| Crystal | Space group | System | Theory | Remark | Calculated min. direct gap [eV] | observed |
|---|---|---|---|---|---|---|
| GaBP2 | R3m, no. 160 | (0001)-plane biaxial strain: +1% | PBE+D4 | - | 1.150 | - |
| LiInS2 | Pmmm, no. 47 | - | HSE06@PBE | doubtful: the step to a band edge, which was taken from another method's bands, may not hold here | 0.958 | LiInS2 (orthorhombic wurtzite-type (beta-NaFeO2 type), Pna21): band gap = 3.57 eV (single crystal, 300 K, optical absorption edge) |